Computed values

Formula  Space group  System  Functional  Remark  Result  lab value
Pb2CaNSb  P4/mmm  -  OFR2  -  cell volume per atom 24.1 Å3/atom  -
K2NiF4-type dicalcium germanate  -  biaxially strained by +1.5% in the (100) plane  CHGNet 0.3.0 (machine-learned potential)  -  cell volume per atom 12.3 Å3/atom  unstrained Ca2GeO4 (Pnma): volume = 14.46 Å³/atom (295 K, diffraction)
W3MoSi8  Cmmm  +1.2% biaxial strain in the (010) plane  r²SCAN  -  theoretical band gap Eg 0.00 eV  -
Cu2SbSn  Cmmm  -  r²SCAN  -  volumetric mass density 8.107 g cm⁻³; average nearest-neighbor distance ⟨dNN⟩ 2.926 Å; unit-cell edge length a 6.344 Å; unit cell dimension b 7.587 Å; c-axis lattice parameter 3.128 Å; mean Sb-site bond distance (CN = 12) 3.001 Å  -
MnAgIn2Te4  I-42m  -  GAM  -  net spin moment 0.58 Bohr magnetons per atom  -
Pd3 Se7 Ta1 Te1  Pm  -  rVV10  -  electronic density of states near the Fermi level (within about 0.4 eV) 0.454 states/eV per atom  -
C20 F18 N4  P-1  -  r2SCAN+D3(BJ)  doubtful  electron effective mass m* 2.67 m_e  -
Ag5Au3  P2/m  -  N12  -  cell volume per atom 17.2 Å3/atom  -
Ba1 Cu1 F2 O2 Sr1  Cmcm  -  SevenNet-0 (machine-learned potential)  -  K0 82 GPa  -
HfRuRhIn  P-43m  -  HSE  -  theoretical band gap Eg 0.00 eV  -
Al1 Ba1 Br6  Fm-3m  -  r²SCAN  -  cell volume per atom 45.3 Å3/atom  -
Ag2 S1 Se2 Sn1  Cmc21  -  r²SCAN  -  cell volume per atom 26.6 Å3/atom  -
O7 Pr2 Sc2 Sr1  I4/mmm  -  GGA-PBEsol  -  net spin moment 0.33 Bohr magnetons per atom  -
Cd2 Pd3 Sc1  P4/mmm  fixed Mg2ScPd3 cell  M06-SX  -  theoretical band gap Eg 0.00 eV  -
cubic potassium metatantalate  -  -  PET-OMat-S (machine-learned potential)  -  K0 185 GPa  bulk modulus = 235 GPa (cubic perovskite, adiabatic)
La2Ru2GaSi  P4mm  on the lattice of La2Ru2SnSi  HSE12s+SOC  -  electronic density of states near the Fermi level (within about 0.2 eV) 0.753 states/eV per atom  -
Hf4 Mn1 Ta4 Ti7  P-43m  -  r²SCAN  -  ΔHf 0.11 eV atom⁻¹  -
RbKCuP  P21/m  -  PET-OMat-S (machine-learned potential)  without LO-TO splitting  highest Γ-point phonon frequency 328 cm-1  -
Ca1 Nb1 O6 V1  Cm  -  Hartree-Fock  -  median photon energy hν for optical transitions 17.75 eV  -
TiZnIn2  P4/mmm  -  WC  -  cell volume per atom 18.3 Å3/atom  -
H4 I1 In1 Na2 O4  P4/nmm  -  SCAN  -  hole effective mass mh* harmonically averaged over directions 1.382 m_e  -
Cr1 Ni6 W1  Pmm2  -  r²SCAN  -  cell volume per atom 11.3 Å3/atom  -
C2 Si1 Ti3  P63/mmc  biaxially strained by +3% in the (10-10) plane  HSEsol  -  cell volume per atom 12.1 Å3/atom  unstrained C2 Si1 Ti3 (P63/mmc): volume = 12.06 Å³/atom (diffraction)
Cr2 Cu1 Pd1  P4/mmm  -  PET-OMat-S (machine-learned potential)  -  G_VRH 90.91 GPa; E_Hill 239.0 GPa; maximum zone-centre vibrational frequency of the computational cell 282.0 cm-1; Poisson's ratio from the Hill-averaged bulk and shear moduli 0.315  -
W2Mo2SeTe7  P3m1  +1% uniaxial strain along [1-100]  GLLB-SC  -  theoretical Eg^dir 0.599 eV  -
UCo2In  Fm-3m  -  MS0  doubtful  net spin moment 0.27 Bohr magnetons per atom  -
Ba3 Cl2 O5 Tb2  I4/mmm  (110) in-plane biaxial strain of +2.4%, no out-of-plane cell relaxation  HSEsol  -  max. atomic spin moment ms 5.861 Bohr magnetons  -
ordered Cs0.5Rb1.5PtSb2  Amm2  -  HSEsol  -  theoretical Eg^dir 1.484 eV  -
As4 Se7 Sn1  P-3m1  under uniaxial strain of -1.2% in the [11-20] direction  r2SCAN+rVV10  -  energy difference ΔE with respect to the unstrained lattice 0.942 meV atom⁻¹; tension-positive uniaxial stress -1.051 GPa  -
TaS2 (tantalum disulphide)  R-3m  under uniaxial strain of +2.4% in the [11-20] direction  rev-vdW-DF2  -  electronic density of states near the Fermi level (within about 0.2 eV) 0.532 states/eV per atom; energy difference ΔE with respect to the unstrained lattice 5.058 meV atom⁻¹; tension-positive uniaxial stress 3.448 GPa  -
Sc2Se3 (scandium sesquiselenide)  Fddd  under uniaxial strain of +3% in the [001] direction  GGA-PBEsol  -  theoretical Eg^dir 0.328 eV  unstrained Sc2Se3 (Fddd): band gap = 2.13 eV
B1 Sn3 Ta5  P63/mcm  fixed Zr5BSn3 cell  r²SCAN  -  electronic density of states near the Fermi level (within about 0.4 eV) 0.610 states/eV per atom  -